{"compound": "CuBa2O3", "space_group": "Immm", "method": "PBEsol+U", "density of states within about 0.2 eV of the Fermi level [states/eV per atom]": 0.119}
{"compound": "face-centered cubic gold", "system": "(110) facet, film 22.9 angstroms in thickness", "method": "GGA-PBE", "work function [eV]": 4.97, "experimental value": "work function = 5.28 eV (fcc, (110) 1x2 reconstructed, (110) face, UPS secondary electron cut-off)"}
{"compound": "In2Ni3Sb2", "space_group": "C2/m", "method": "GGA-PBE", "lattice constant a [Å]": 12.24, "lattice constant b [Å]": 4.114, "lattice constant c [Å]": 5.418, "density [g/cm³]": 8.347, "mean distance to the nearest neighbour [Å]": 2.630, "β of the conventional cell [°]": 108.7}
{"compound": "YN", "system": "(001) film, about 15 Å thick, with Sc for the outermost Y", "method": "DFT-LDA", "remark": "doubtful: the gap is so narrow that the bands may be crossed or inverted", "calculated smallest direct gap [eV]": 0.018}
{"compound": "Ga4PAs2Sb", "space_group": "Cm", "system": "(010) surface, 6.2 Å film", "method": "GGA-PBE", "electron affinity [eV]": 4.69}
{"compound": "wurtzite gallium phosphide", "space_group": "P63mc", "system": "(10-10) facet, film 13.3 angstroms in thickness", "method": "MS2", "ionization energy [eV]": 5.45, "experimental value": "GaP (F-43m): ionisation energy = 6 eV (approximate)"}
{"compound": "rutile tin dioxide", "space_group": "P42/mnm", "system": "(100) facet, film 9.5 angstroms in thickness", "method": "GGA-PBEsol", "electron affinity [eV]": 6.44, "experimental value": "SnO2 (P42/mnm): electron affinity = 5 eV"}
{"compound": "In2S3", "space_group": "R-3c", "system": "(0001) surface, 8.9 Å film", "method": "DFT-LDA", "ionization energy [eV]": 6.99}
{"compound": "Ga2In2AsSb3", "space_group": "P1", "system": "neutral In_Ga defect (next to 1 As and 3 Sb), 32-atom supercell, elemental reference states", "method": "MACE-MPA-0 (machine-learned potential)", "formation energy [eV]": 0.12}
{"compound": "TaNbO5", "space_group": "P2/m", "method": "GGA-PBE", "volume [Å³/atom]": 17.8}
{"compound": "cesium chloride", "space_group": "Cmmm", "system": "S_Cl defect, biaxial ε_∥ = -3% on (110), 12.5% S", "method": "GGA-PBE", "net spin moment of the cell [μB]": 1, "largest spin moment on one atom [μB]": 0.716}
{"compound": "Al2Ru4NbTi", "space_group": "P4/mmm", "system": "neutral Va_Nb defect, periodic cell with 32 atoms", "method": "r²SCAN", "density of states within about 0.4 eV of the Fermi level [states/eV per atom]": 0.672}
{"compound": "ZnMgO2", "space_group": "R3m", "system": "neutral Va_Mg defect, periodic cell with 28 atoms", "method": "r²SCAN", "net spin moment of the cell [μB]": 2, "largest spin moment on one atom [μB]": 0.416}
{"compound": "Si4CGe3", "space_group": "R3m", "system": "neutral Va_Ge defect (site 2 of 3), 32-atom supercell, elemental reference states", "method": "GGA-PBEsol", "formation energy [eV]": 2.56}
{"compound": "manganese pyrovanadate", "space_group": "C2/m", "system": "(010) facet, film 12.8 angstroms in thickness", "method": "DFT-LDA", "mean distance to the nearest neighbour [Å]": 1.765, "distance between the film's outermost nuclei [Å]": 11.50, "shortest distance between two atoms [Å]": 1.691}
{"compound": "Ni3Co2Gd", "space_group": "Cmmm", "method": "PET-OMat-S (machine-learned potential)", "remark": "not the ground state", "transverse speed of sound in a polycrystal [km/s]": 2.620, "elastic Debye temperature [K]": 363.6}
{"compound": "NiCoZrSi2", "space_group": "I-4m2", "method": "MACE-MPA-0 (machine-learned potential)", "elastic constant C44 [GPa]": 108.9, "Poisson's ratio (Hill average)": 0.271, "longitudinal speed of sound in a polycrystal [km/s]": 6.826, "transverse speed of sound in a polycrystal [km/s]": 3.824, "elastic Debye temperature [K]": 530.4}
{"compound": "MoWSe2Te2", "space_group": "P3m1", "system": "neutral Va_Mo defect, periodic cell with 24 atoms", "method": "PBE+D3(BJ)", "remark": "doubtful: the moment doesn't fit the electron count, so bands are partly filled on this k-mesh", "net spin moment of the cell [μB]": 0.742, "largest spin moment on one atom [μB]": 0.077}
{"compound": "AgCa", "space_group": "R-3m", "method": "GGA-PBE", "elastic constant C33 [GPa]": 62.95, "elastic constant C44 [GPa]": 14.63, "Poisson's ratio (Hill average)": 0.304, "longitudinal speed of sound in a polycrystal [km/s]": 3.492, "transverse speed of sound in a polycrystal [km/s]": 1.854, "elastic Debye temperature [K]": 208.8}
{"compound": "TiNb3Co8", "space_group": "P-4m2", "system": "neutral Co vacancy (site 1 of 2), 24-atom cell, from the pure elements", "method": "GGA-PBEsol", "formation energy [eV]": 2.14}
{"compound": "MoSi4C5", "space_group": "P3m1", "system": "neutral Va_C defect (site 4 of 5), 40-atom supercell, elemental reference states", "method": "DFT-LDA", "remark": "doubtful: it includes the strain energy of another functional's geometry", "formation energy [eV]": 2.25}
{"compound": "monoclinic GaInO3", "space_group": "C2/m", "system": "(001) facet, film 17.7 angstroms in thickness", "method": "rev-vdW-DF2", "electron affinity [eV]": 6.18}
{"compound": "Ba3Ca", "space_group": "P63/mmc", "method": "PBE+D4", "density of states within about 0.4 eV of the Fermi level [states/eV per atom]": 1.550}
{"compound": "Pb2TeS", "space_group": "R-3m", "system": "(11-20) facet, film 6.5 angstroms in thickness", "method": "GGA-PBEsol", "surface energy [J/m2]": 0.55}
{"compound": "Ca2BaNSb", "space_group": "P4/mmm", "system": "O_N defect, 25% O doping", "method": "PW91", "remark": "doubtful", "net spin moment of the cell [μB]": 0.000, "largest spin moment on one atom [μB]": 0.000}
{"compound": "BaSnF4", "space_group": "P4/nmm", "system": "sheet, 2 layers", "method": "PBEsol+D3(BJ)", "ionization energy [eV]": 5.61}
{"compound": "brucite (MgH2O2)", "system": "two-dimensional structure, layer count 2", "method": "DFT-LDA", "electron affinity [eV]": 1.18}
{"compound": "α-gallium oxide", "space_group": "R-3c", "method": "r²SCAN", "formation energy [eV/atom]": -2.10, "experimental value": "Ga2O3 (C2/m): formation enthalpy = -1089 kJ/mol (298 K, Kubaschewski thermochemical tables)"}
{"compound": "bismuth oxyselenide", "space_group": "I4/mmm", "system": "(101) facet, film 11.1 angstroms in thickness", "method": "optB88-vdW", "electron affinity [eV]": 3.34}
{"compound": "B2PN", "system": "two-dimensional structure", "method": "r²SCAN", "ionization energy [eV]": 5.01}
{"compound": "BiSc2LaO6", "space_group": "Pmm2", "method": "GGA-PBEsol", "formation energy [eV/atom]": -2.98}
{"compound": "Pb2SSe", "space_group": "P4/nmm", "system": "(100) facet, film 4.3 angstroms in thickness", "method": "GGA-PBEsol", "electron affinity [eV]": 3.27}